First-principles data

WC run on trigonal ordered Si0.5Ge0.25Sn0.25 [P3m1, #156], bismuth substitutional on tin (BiSn), 25% Bi substitution finished: average DOS within approximately ±0.4 eV of the Fermi level = 0.218 states/eV per atom
r2SCAN meta-GGA run on tetragonal AgCu [P4/nmm, #129], cadmium substitutional on copper (CdCu), 12.5% Cd substitution (remark: doubtful: the k-mesh, or the interpolation on it, may be too coarse) finished: average DOS within approximately ±0.4 eV of the Fermi level = 0.259 states/eV per atom
DFT (PBEsol) run on trigonal TiTaNb2N4 [P3m1, #156], bismuth substitutional on tantalum (BiTa), site fraction 1/4 finished: average DOS within approximately ±0.4 eV of the Fermi level = 0.321 states/eV per atom
DFT-LDA run on trigonal HfTeSe [P3m1, #156] finished: average DOS within approximately ±0.4 eV of the Fermi level = 0.224 states/eV per atom
PBE+D3(BJ) run on hexagonal WNbO4 [P-6m2, #187], neutral niobium self-interstitial (Nb_i), 24-atom host supercell finished: average DOS within approximately ±0.4 eV of the Fermi level = 0.238 states/eV per atom
LDA (VWN) run on ZrTi2N3 [P-3m1], Nb substituting for Zr, 25% Nb finished: average DOS within approximately ±0.4 eV of the Fermi level = 0.412 states/eV per atom
DFT (PBEsol) run on rock-salt ScN, sulfur substitutional on nitrogen (SN), site fraction 1/16 finished: average DOS within approximately ±0.4 eV of the Fermi level = 0.072 states/eV per atom
DFT-LDA run on rhombohedral HfTaC2 [R-3m, #166], tungsten substitutional on tantalum (WTa), 14.3% W substitution finished: average DOS within approximately ±0.4 eV of the Fermi level = 0.286 states/eV per atom
DFT (PBE) run on PtMn [P4/mmm] finished: average DOS within approximately ±0.4 eV of the Fermi level = 0.523 states/eV per atom, max. atomic spin moment ms = 3.636 Bohr magnetons [experimental value: ordered moment = 4.3 μB (powder, for Mn, 295 K, neutron diffraction)]
DFT (PBEsol) run on tetragonal HfNbO4 [I41/amd, #141] (remark: doubtful) finished: average DOS within approximately ±0.4 eV of the Fermi level = 0.615 states/eV per atom
DFT-LDA run on tetragonal Ca3Cu2O4Cl2 [I4/mmm, #139], neutral interstitial fluorine atom (F_i), 44-atom host supercell finished: average DOS within approximately ±0.4 eV of the Fermi level = 0.153 states/eV per atom
DFT (PBEsol) run on cubic Laves phase EuPd2, nickel substitutional on palladium (NiPd), 25% Ni substitution (remark: doubtful) finished: average DOS within approximately ±0.4 eV of the Fermi level = 1.517 states/eV per atom, spin polarization ratio near the Fermi energy = 68.94 %
r2SCAN meta-GGA run on anti-CdI2-type Ag2O, neutral silver vacancy (VAg), 27-atom host supercell finished: average DOS within approximately ±0.4 eV of the Fermi level = 0.562 states/eV per atom
rVV10 run on cubic ordered Ga0.5Al0.5Ni [Fm-3m, #225] finished: average DOS within approximately ±0.4 eV of the Fermi level = 0.463 states/eV per atom
WC run on tetragonal Re3MoO12 [P4/mmm, #123], chlorine substitutional on oxygen (ClO) (site 4 of 4), site fraction 1/24 finished: average DOS within approximately ±0.4 eV of the Fermi level = 0.239 states/eV per atom
DFT (PBE) run on rhombohedral Co3PtGeSi3 [R3, #146] finished: average DOS within approximately ±0.4 eV of the Fermi level = 0.395 states/eV per atom